DFT results

Q: What does MS1 give for a (001)-oriented CdFrI<sub>3</sub> surface (C2/m, no. 12) (12.2-Å-thick slab)?
A: The electron affinity is 2.6 eV.

Q: What does DFT-HSE06 give for a neutral Nb vacancy in NbNiCuAl (F-43m) (32-atom cell, from the pure elements) (remark: doubtful: it includes the strain energy of another functional's geometry)?
A: The energy of formation is -1.1 eV.

Task: estimate the SOGGA result for a (11-20)-oriented ZrCaP<sub>2</sub> surface (R3m, no. 160) (9.4-Å-thick slab).
Answer: density of states within about 0.2 eV of the Fermi energy 0.249 states/eV per atom

Task: estimate the DFT-PBEsol result for LiNaTe (P-62m, no. 189).
Answer: E<sub>f</sub> -1.0 eV per atom

Task: estimate the DFT-r2SCAN result for RhIrBaP<sub>2</sub> (I-4m2, no. 119).
Answer: a 3.940 angstrom and c-axis lattice parameter 12.81 angstrom

Task: estimate the r²SCAN-L result for a W-for-Pt substitution (W<sub>Pt</sub>) in orthorhombic PtSi (Pnma, no. 62) (on 1 of 16 sublattice sites) (remark: doubtful: it includes the strain energy of another functional's geometry).
Answer: substitution energy 1.2 eV

Q: What does DFT-PBEsol give for the (010) surface of Ga4Se3Te3 (Cm) (8.1 Å film)?
A: The electron affinity is 4.1 eV.

Q: What does DFT (LDA) give for a (001)-oriented V<sub>5</sub>Se<sub>2</sub>S<sub>2</sub> surface (C2/m, no. 12) (6.4-Å-thick slab)?
A: The net magnetization is 0.4 μB/atom.

Q: What does MACE-MPA-0 (machine-learned potential) give for a (0001)-oriented NiRh<sub>4</sub> surface (R-3m, no. 166) (10.7-Å-thick slab)?
A: The surface energy γ is 2.1 J/m².

Q: What does TM give for In substituting for Ge (site 1 of 2) in Pd2Ge (P31m) (1 in 9) (remark: doubtful: it includes the strain energy of another functional's geometry)?
A: The substitution energy is 1.2 eV.

Task: estimate the DFT-HSE06 result for a Cu-for-Fe substitution (Cu<sub>Fe</sub>) in L12 PtFe<sub>3</sub> (Pm-3m, no. 221) (on 1 of 24 sublattice sites) (remark: doubtful: the cell isn't fully relaxed).
Answer: density of states within about 0.4 eV of the Fermi energy 0.396 states/eV per atom, DOS spin polarization near E<sub>F</sub> -52.49 %, total magnetic moment per cell 75.54 μB and highest spin moment of any atom 3.463 μB

Task: estimate the rev-vdW-DF2 result for Ga<sub>2</sub>In<sub>4</sub>PdLa (P4/mmm, no. 123).
Answer: density of states within about 0.4 eV of the Fermi energy 0.307 states/eV per atom

Q: What does DFT-HSE06 give for ZnO<sub>2</sub> (Pa-3, no. 205)?
A: The E<sub>f</sub> is -0.8 eV per atom.
In experiments on it, the formation enthalpy is -300 kJ/mol.

Task: estimate the DFT-PBEsol result for a (010)-oriented Sn<sub>5</sub>S<sub>6</sub> surface (C2/m, no. 12) (16.9-Å-thick slab).
Answer: work function φ 4.8 eV

Q: What does DFT-PBEsol give for In<sub>7</sub>GeN<sub>6</sub>As<sub>2</sub> (P1, no. 1) (middle pair) (remark: doubtful)?
A: The density of states within about 0.4 eV of the Fermi energy is 0.147 states/eV per atom and the E<sub>int</sub> of the pair (< 0 for attraction) is -0.020 eV.

Task: estimate the DFT-r2SCAN result for a (001)-oriented Rh<sub>5</sub>Cr<sub>2</sub> surface (C2/c, no. 15) (10.1-Å-thick slab) (remark: doubtful).
Answer: work function φ 4.3 eV

Q: What does DFT-r2SCAN give for an As-for-Ti substitution (As<sub>Ti</sub>) in D019 AlTi<sub>3</sub> (on 1 of 18 sublattice sites)?
A: The a is 5.764 angstrom, the c-axis lattice parameter is 4.617 angstrom, the average distance from the dopant site to its 12 nearest neighbors is 2.849 angstrom and the per-atom volume change ΔV/V<sub>0</sub> is -0.654 %.

Task: estimate the PET-OMat-S (machine-learned potential) result for AlW<sub>2</sub>NbN<sub>4</sub> (P3m1, no. 156).
Answer: lowest q = 0 optical phonon frequency ν<sub>opt</sub> (minus sign if imaginary) 42.09 cm-1

Task: estimate the DFT-r2SCAN result for a (100)-oriented Cu<sub>2</sub>CaAs<sub>2</sub> surface (P4/nmm, no. 129) (4.1-Å-thick slab).
Answer: density of states within about 0.2 eV of the Fermi energy 0.465 states/eV per atom

Q: What does DFT-HSE06 give for the (110) surface of Au5Zn4Ge (P4/mmm) (6.8 Å film)?
A: The theoretical band gap E<sub>g</sub> is 0.0 eV.

Q: What does DFT-PBEsol give for a (101)-oriented Al<sub>2</sub>BaTe<sub>4</sub> surface (P4/nbm, no. 125) (13.1-Å-thick slab)?
A: The electron affinity is 3.7 eV.

Task: estimate the DFT-HSE06 result for a Sc-for-La substitution (Sc<sub>La</sub>) in orthorhombic CuLa<sub>2</sub>O<sub>4</sub> (on 1 of 8 sublattice sites) (remark: doubtful: it includes the strain energy of another functional's geometry).
Answer: substitution energy 0.6 eV

Task: estimate the DFT-PBEsol result for ScLiSi<sub>2</sub>O<sub>6</sub> (C2/c, no. 15).
Answer: theoretical band gap E<sub>g</sub> 5.1 eV

Task: estimate the PET-OMat-S (machine-learned potential) result for W substituting for V in Hf2Nb2VC5 (R3m) (1 in 4).
Answer: substitution energy 0.6 eV

Task: estimate the DFT-PBEsol result for Al<sub>4</sub>In<sub>2</sub>As<sub>3</sub>Sb<sub>3</sub> (Cm, no. 8).
Answer: K<sub>0</sub> 57 GPa

Q: What does DFT-PBEsol give for GaFe<sub>5</sub> (Cmmm, no. 65)?
A: The atomic volume is 11 Å3/atom.

Q: What does r²SCAN+D3(BJ) give for a (110)-oriented AuNaC<sub>2</sub> surface (P4/mmm, no. 123) (10.5-Å-thick slab)?
A: The surface energy γ is 0.3 J/m².

Q: What does SevenNet-0 (machine-learned potential) give for F substituting for O in La5Si3O (Fmmm) (1 in 4)?
A: The substitution energy is 0.4 eV.

Task: estimate the r²SCAN0 result for chalcopyrite ZnGeAs<sub>2</sub>.
Answer: theoretical max. energy gap near E<sub>F</sub> 1.981 eV and theoretical energy gap between occupied and unoccupied states 1.981 eV
In experiments on ZnGeAs2 (I-42d), the band gap is 1.15 eV.

Q: What does DFT-PBEsol give for Al<sub>8</sub>Pt<sub>7</sub>Ru (Pm-3m, no. 221) (remark: doubtful)?
A: The reflectivity R(λ = 589 nm) is 45.70 %, the refractive index n (λ = 589 nm) is 2.091 and the imaginary part of the refractive index at 589 nm is 2.418.

Task: estimate the HSE12 result for a (101) slab of Au<sub>5</sub>Co (film thickness ~11 Å, {331}-oriented with respect to the parent cubic axes, Ni in place of the outermost Au).
Answer: net magnetization 0.5 μB/atom

Task: estimate the DFT-PBEsol result for a Ti-for-La substitution (Ti<sub>La</sub>) in NiLaSrO<sub>4</sub> (Cmcm, no. 63) (on 1 of 4 sublattice sites) (remark: doubtful).
Answer: substitution energy 1.5 eV